{"compound": "La2OS2", "space_group": "Pnma", "method": "DFT-PBEsol", "V/N [Å³/atom]": 22.2}
{"compound": "WS2", "space_group": "P63/mmc", "method": "vdW-DF", "V/N [Å³/atom]": 19.9, "experimental value": "volume 17.68 Å³/atom (diffraction)"}
{"compound": "CoSi2", "space_group": "P-3m1", "method": "PET-MAD-S 1.6 (machine-learned potential)", "V/N [Å³/atom]": 11.8, "experimental value": "CoSi2 (Fm-3m): volume 12.87 Å³/atom (diffraction)"}
{"compound": "ReWMoO9", "space_group": "P2/m", "method": "DFT-PBE", "V/N [Å³/atom]": 15.2}
{"compound": "Sn2GeSeTe2", "space_group": "P3m1", "method": "PET-MAD-S 1.6 (machine-learned potential)", "V/N [Å³/atom]": 29.9}
{"compound": "TiSnS4", "space_group": "Imma", "method": "PET-OMAD-S (machine-learned potential)", "V/N [Å³/atom]": 21.1}
{"compound": "Fe3Co2Ni", "space_group": "P4/mmm", "method": "MEAM (force field)", "V/N [Å³/atom]": 11.6}
{"compound": "AuCu3-type YIn3", "space_group": "Pm-3m", "method": "DFT-r2SCAN", "V/N [Å³/atom]": 24.6, "experimental value": "volume 24.33 Å³/atom (diffraction)"}
{"compound": "ordered In0.4Ga0.6As", "space_group": "C2", "method": "PET-OMat-S (machine-learned potential)", "V/N [Å³/atom]": 26.0}
{"compound": "Ga3PAs2", "space_group": "Imm2", "method": "DFT (LDA)", "V/N [Å³/atom]": 21.3}
{"compound": "MgAgAs-type TiPtGe", "method": "DFT-r2SCAN", "V/N [Å³/atom]": 17.5}
{"compound": "CsRbSnI2Br4", "space_group": "I-4m2", "method": "DFT (LDA)", "V/N [Å³/atom]": 34.8}
{"compound": "TaCo2Al", "space_group": "P4/mmm", "method": "PET-OMAD-S (machine-learned potential)", "V/N [Å³/atom]": 12.5}
{"compound": "M'-YTaO4", "space_group": "P2/c", "method": "DFT-PBEsol", "V/N [Å³/atom]": 12.1, "experimental value": "volume 12.22 Å³/atom (diffraction)"}
{"compound": "HfNbS4", "space_group": "P2/m", "method": "PBE+D3(BJ)", "V/N [Å³/atom]": 19.7}
{"compound": "ordered W0.25Mo0.75Se2", "space_group": "Pmm2", "method": "rev-vdW-DF2", "V/N [Å³/atom]": 20.5}
{"compound": "ZnTe", "space_group": "F-43m", "method": "PBE+D3(BJ)", "V/N [Å³/atom]": 28.2, "experimental value": "volume 28.22 Å³/atom (diffraction)"}
{"compound": "ZrSnGeSiO8", "space_group": "P-1", "method": "DFT-PBEsol", "V/N [Å³/atom]": 10.4}
{"compound": "ordered TiGe0.5Si1.5", "space_group": "C2", "method": "DFT-PBEsol", "V/N [Å³/atom]": 14.2}
{"compound": "Cu3AgSO", "space_group": "R3m", "method": "PBE+U", "remark": "doubtful: it relaxed to a cell whose proportions differ from the given one's by over 8%", "V/N [Å³/atom]": 17.4}
{"compound": "Hg2ZnCdTe4", "space_group": "I-42m", "method": "PET-OMat-S (machine-learned potential)", "V/N [Å³/atom]": 34.8}
{"compound": "L12 Pt3Zn", "space_group": "Pm-3m", "method": "MACE-MPA-0 (machine-learned potential)", "V/N [Å³/atom]": 15.1, "experimental value": "volume 14.75 Å³/atom (diffraction)"}
{"compound": "RbNaTiO3", "space_group": "C2/c", "method": "DFT-PBEsol", "V/N [Å³/atom]": 14.8}
{"compound": "TiO2-B", "method": "DFT-PBEsol", "V/N [Å³/atom]": 11.8, "experimental value": "TiO2 (P42/mnm): volume 10.41 Å³/atom (diffraction)"}